Calculated properties

Within r2SCAN, ordered W0.25Mo0.75 (space group Fm-3m, no. 225) is found to have a share of the equilibrium shape on {100} of 0.0 %. Within r2SCAN+rVV10, Bi2YO4I (space group P4/mmm, no. 123) is found to have a density of 7.97 g/cm³, an energy above competing phases of -68 meV/atom and a cohesive energy of 4.94 eV/atom. Within r2SCAN, InRh2RuCrAs12 (space group P-1, no. 2) is found to have a bulk modulus of 117 GPa. α-vanadyl sulfate(001) was studied in r2SCAN+U+rVV10, where its surface energy equals 0.40 J/m². PbTlTi (space group Fddd, no. 70) was studied in r2SCAN, where its volume equals 24.5 Å³ per atom. Ca2FeAlO5 (tetracalcium aluminoferrite) (space group P2_1/m, no. 11) was studied in r2SCAN+U, where its largest atomic moment equals 3.96 μB, its magnetisation equals 0.00 T and its lead of parallel spins over the best other order equals -10 meV per magnetic atom. AlZn2 (space group Pmma, no. 51) was studied in r2SCAN, where its volume equals 15.0 Å³ per atom. TaZn2Ag3O6 (space group C2/m, no. 12) was studied in r2SCAN, where its energy of formation equals -1.50 eV per atom. Al16Zn8Li16Se37S2(10-1) (space group P1, no. 1) was studied in r2SCAN+rVV10, where its surface energy equals 0.73 J/m². Within r2SCAN, GaIn2N3 (space group P6_1, no. 169) is found to have an energy of formation of -0.26 eV per atom. Bi3O2S2I (space group P4mm) was studied in r2SCAN+D4, where its net moment equals 0.00 μB per atom. Zr3AlSi2Se3 (space group P2_1/m, no. 11) was studied in r2SCAN, where its bulk modulus equals 109 GPa. Within r2SCAN, In3Ir2OsLa3(10-10) (space group P-62m, no. 189) is found to have an adsorption energy of whole CH4 in r2SCAN of -0.16 eV. Hg2Cu3Pd2 (space group Cmcm, no. 63) was studied in r2SCAN, where its volume equals 15.2 Å³ per atom. Within r2SCAN, GaInHgSe2S2(100) (space group C2, no. 5) is found to have an ionization potential of 6.26 eV. Within r2SCAN, Na15AuC8N16 (space group Cm, no. 8) (spin-restricted) is found to have a volume of 13.2 Å³ per atom. TaGaCaSrO6 (space group Pc, no. 7) was studied in HSE06, where its theoretical band gap equals 5.98 eV. Ba2TiO4 (barium orthotitanate) (space group P2_1/c, no. 14) was studied in r2SCAN+rVV10, where its density equals 5.25 g/cm³, its energy above competing phases equals 9 meV/atom and its cohesive energy equals 6.31 eV/atom. In the lab, Ba2TiO4 (P21/c) shows a density of 5.3 g/cm³ (pycnometric). W3ZrO8 (space group P6_3mc, no. 186) was studied in r2SCAN, where its energy of formation equals -2.40 eV per atom. HfMgLa2O6 (space group R-3, no. 148) was studied in r2SCAN+U, where its volume equals 13.1 Å³ per atom. Al2Si2B2O10N2PH (space group P1, no. 1) was studied in evGW0, where its theoretical band gap equals 6.37 eV. Within r2SCAN+rVV10, In2AuKSeS3 (space group P3m1, no. 156) is found to have a density of 5.47 g/cm³, an energy above competing phases of 38 meV/atom and a cohesive energy of 3.54 eV/atom. WTaKO6 (space group Cc, no. 9) was studied in HSE06, where its volume equals 14.7 Å³ per atom. Au3BiO6(01-15) (space group R3m, no. 160) was studied in r2SCAN (remark: may be polar), where its surface energy equals 0.40 J/m². Within r2SCAN+rVV10, ordered Mg0.5Zn0.5I2 (space group Pnma, no. 62) is found to have an energy of formation of -0.91 eV per atom. Zr4C2ON (space group R-3m, no. 166) was studied in r2SCAN, where its energy of formation equals -1.74 eV per atom. Within r2SCAN, the (0001) surface of K3Hf4Ti8N16 (space group R3m) is found to have a surface energy of 0.53 J/m². Mo3CuTe4 (space group P-1, no. 2) was studied in r2SCAN+rVV10, where its density equals 7.75 g/cm³, its energy above competing phases equals 50 meV/atom, its cohesive energy equals 4.22 eV/atom and its states at Fermi level equals 0.40 per eV per atom. Within r2SCAN+rVV10, SnS (space group Pca21) is found to have a volume of 27.0 Å³ per atom. Experimentally, SnS (Pnma) has a volume of 24.19 Å³/atom (diffraction). Within r2SCAN+rVV10, CsMo3Te3 (space group P63/m) is found to have an energy of formation of -0.61 eV per atom. The (211) surface of Si2BP (space group I-42d) was studied in r2SCAN (remark: may be polar), where its surface energy equals 1.81 J/m². The (010) surface of Mg2MnN2 (space group Immm) was studied in r2SCAN+rVV10, where its surface energy equals 1.29 J/m².